When a sheet of W2SeTe3 is calculated with HSE06@PBE (remark: doubtful), the ionization potential is 5.00 eV.
We ran PBE on VHfO4 in #7 and found that its lattice constant a is 4.915 Å, its lattice constant b is 4.933 Å, its lattice constant c is 5.354 Å, its density is 7.552 g/cm³, its mean distance to the nearest neighbour is 1.911 Å and its β of the conventional cell is 96.26 °.
We ran PBEsol on MgRb2F4 in #139 (using the K2MgF4 cell parameters) and found that its shear modulus (Hill average) is 21.86 GPa, its Young's modulus (Hill average) is 59.74 GPa, its elastic constant C11 is 122.3 GPa, its elastic constant C12 is 46.95 GPa and its elastic constant C13 is 46.23 GPa.
Experimentally, TiO2 (I41/amd) at ambient pressure has a volume of 12.01 Å³/atom (diffraction). We ran rSCAN on anatase TiO2 (at 6 GPa) and found that its volume is 11.1 Å³/atom.
We ran r2SCAN+rVV10 on Cu3AgO2 in #166 and found that its elastic Debye temperature is 165.2 K.
We ran MACE-MPA-0 (machine-learned potential) on In4NPSb2 in #160 (at 1 GPa) and found that its volume is 27.5 Å³/atom.
We ran GLLB-SC on CdMg3O4 in #221 and found that its computed band gap is 2.97 eV.
We ran PBE+D3(BJ) on Y2OSeTe in R3m (on the lattice of Bi2OSeTe) and found that its mean distance to the nearest neighbour is 2.677 Å and its mean distance from the Y site to its first shell of neighbours is 2.743 Å.
When TaBiBa2O6 (R-3) is measured, the band gap is 3.2 eV (film, 40 nm, optical absorption). We ran HSE06@PBE on TaBiBa2O6 in #25 (biaxial ε∥ = +3%, (100) plane) and found that its computed band gap is 3.10 eV.
We ran PET-MAD-S 1.6 (machine-learned potential) on BaTaO3 in Pm-3m and found that its volume is 13.6 Å³/atom.
When TaCrO4 in #31 is calculated with AM05, the largest spin moment on one atom is 2.758 μB.
We ran PBEsol on Zn3PbSe2Te2 in #8 and found that its density is 6.129 g/cm³, its mean distance to the nearest neighbour is 2.556 Å, its lattice constant a is 15.49 Å, its lattice constant b is 4.173 Å, its lattice constant c is 7.231 Å and its β of the conventional cell is 108.8 °.
When Sn2Sb2Te5 in #160 (biaxial ε∥ = -1%, (0001) plane) is calculated with r2SCAN+rVV10, the strain normal to the (0001) plane is 1.101 %.
When TaZrBaNaO6 in #216 is calculated with r2SCAN, the electron effective mass is 0.48 m_e.
We ran PBEsol+D3 on Zn3SeTe2 in #119 and found that its lowest optical phonon at the zone centre (negative if imaginary) is 47.44 cm⁻¹.
When chalcopyrite GaCuSe2 (biaxial ε∥ = -1.5%, (001) plane) is calculated with LDA (remark: doubtful: the gap is so narrow that the bands may be inverted), the electron effective mass is 0.03 m_e.
We ran PBE on GaAlN2 in #156 (using the AlInN2 cell parameters) and found that its computed band gap is 1.52 eV.
We ran GFN1-xTB (tight binding) on 4H-SiC (-2% axial strain in the [11-20] direction) and found that its lowest optical phonon at the zone centre (negative if imaginary) is 169.1 cm⁻¹.
We ran r2SCAN on SnTiBa2O6 in #123 (+3% axial strain in the [110] direction) and found that its lattice constant a is 4.126 Å, its lattice constant c is 8.050 Å, its density is 6.513 g/cm³, its mean distance to the nearest neighbour is 2.182 Å, its shortest distance from Ti to its first shell of neighbours is 1.941 Å and its longest distance from Ti to its first shell of neighbours is 2.063 Å.
We ran MACE-MPA-0 (machine-learned potential) on Co2NiPt2CuAl6 in Pmm2 (+2.4% uniaxial strain along [001]) and found that its energy relative to the unstrained cell is 2.445 meV/atom and its uniaxial stress, positive in tension is 2.675 GPa.
We ran HSEsol on PtZnF6 in #148 and found that its computed smallest direct gap is 4.056 eV.
We ran PBEsol on InBAlN3 in P21 (-2.4% uniaxial strain along [010]) and found that its volume is 9.8 Å³/atom.
When Ti2WHfSi4 in #6 (-0.8% axial strain in the [100] direction) is calculated with PBEsol, the longest distance from Si to its first shell of neighbours is 2.807 Å and the mean transverse strain is 0.235 %.
When Al2SbAs in #115 is calculated with r2SCAN, the formation energy is -0.41 eV/atom.